DFT results

Cd2ScPd3 [P4/mmm]; PBEsol (remark: without LO-TO splitting); highest zone-center phonon frequency: 253 cm⁻¹
HfPdFeGa [#119], +2.4% shear, axes [001] and [110]; MGGAC; net magnetic moment: 0.00 μB per atom
PbO2 [I41/amd], +1% biaxial strain in the (100) plane; optPBE-vdW; volume: 17.1 Å³ per atom [experiment: unstrained PbO2 (P42/mnm): volume = 13.88 Å³/atom (diffraction)]
PtPd3Ni4 [I4/mmm]; LDA; density of states within about 0.2 eV of the Fermi level: 1.631 states/eV per atom; spin polarisation near the Fermi level: -63.70 %; largest spin moment on one atom: 0.750 μB
LaTeO [Cmce]; r²SCAN; longest distance from O to its first shell of neighbours: 2.521 Å
ZrSnPt₂Se₈ [#1]; r²SCAN+rVV10; calculated smallest direct gap: 1.036 eV
orpiment (arsenic trisulfide) [#14], (010) biaxial strain, ε∥ = +2%, ε⊥ = 0; r²SCAN0; calculated smallest direct gap: 3.910 eV [experiment: unstrained As2S3 (phase not stated): smallest direct gap = 2.8 eV (single crystal, absorption)]
Ga₂Al₅N₄Bi₃ [#160]; optB88-vdW; density of states within about 0.4 eV of the Fermi level: 0.215 states/eV per atom
C₆H₄ClNO [#4], (100) plane strained biaxially by +1%; r²SCAN+D4; calculated smallest direct gap: 0.930 eV
Ni₂CoAl₃ [#156]; PBEsol+DMFT; largest lasting moment of a d shell in the paramagnet: 0.793 μB; largest instantaneous moment of a d shell: 1.579 μB; mass enhancement of the quasiparticles: 2.018
CsAlS₂ [#15], ε_[010] = -2.25%, uniaxial; r²SCAN; mean electron effective mass: 0.34 electron masses
SnS₃ [#129]; PET-OMat-S (machine-learned potential) (remark: doubtful: it relaxed to a cell whose proportions differ from the given one's by over 8%); elastic constant C11: 112.1 GPa; elastic constant C12: 49.68 GPa; elastic constant C13: 1.61 GPa; elastic constant C33: 5.29 GPa; elastic constant C44: -0.57 GPa
K2MgCoH6 [P-3m1]; HSE06; density of states within about 0.2 eV of the Fermi level: 0.241 states/eV per atom
Au2Cu3NiIn2 [Amm2]; LDA; calculated band gap: 0.00 eV
Mn₃TeO₈ [#3]; HSE06; calculated band gap: 0.00 eV
Hg₄SrAs₂ [#166]; mBEEF; density of states within about 0.2 eV of the Fermi level: 0.274 states/eV per atom
ordered Rb₀.₅K₀.₅ClF₆ [#148], (11-20) plane strained biaxially by -2%; r²SCAN; volume: 14.0 Å³ per atom
barium titanium sulfide (BaTiS₃) [#99]; PBEsol; bulk modulus: 70 GPa [experiment: BaTiS3 (P63/mmc): bulk modulus = 55.4 GPa (powder, synchrotron XRD in a diamond anvil cell)]
Sc₂MnAgC [#123], +0.75% shear, axes [001] and [110]; PBEsol+DMFT; calculated band gap: 0.00 eV
AgZnNbO₄ [#82]; r²SCAN; mean electron effective mass: 0.61 electron masses
wurtzite InAs [P63mc], -0.8% biaxial strain in the (10-10) plane; HSE06; volume: 28.1 Å³ per atom [experiment: unstrained InAs (F-43m): volume = 27.79 Å³/atom (diffraction)]
TiCoFe₄ [#216]; vdW-DF2 (remark: doubtful); volume: 12.8 Å³ per atom
Sc₄IrNi₂Zn [#166], ε_[1-100] = -0.5%, uniaxial; PBEsol; density of states within about 0.2 eV of the Fermi level: 0.620 states/eV per atom; energy relative to the unstrained cell: 0.204 meV/atom; uniaxial stress, positive in tension: -0.703 GPa
Mg₄VO₅ [#87], parallel spin alignment; HSE06; calculated band gap: 2.68 eV
Hg₃Be₅S₇Se [#156]; r²SCAN; volume: 18.7 Å³ per atom
Rh₂In₂Sn [#164]; r²SCAN; bulk modulus: 136 GPa
Sc4N2Te3 [Pnma], -3% uniaxial strain along [100]; HSE06; calculated band gap: 1.75 eV
CrAu₅ [#6]; HSE06; net magnetic moment: 0.00 μB per atom
ordered In₀.₂₅Ga₀.₂₅Al₀.₅N [#12]; PBEsol; volume: 9.7 Å³ per atom
FeCoPd6 [P4/mmm], -1.5% biaxial strain in the (001) plane; PBEsol; net magnetic moment: 0.88 μB per atom
GaAl3P2As2 [Amm2], -1.6% biaxial strain in the (010) plane; HSE06; calculated band gap: 1.79 eV
C4H5AsO4S [P-1]; r²SCAN+rVV10; lowest optical phonon at the zone centre (negative if imaginary): 35.17 cm⁻¹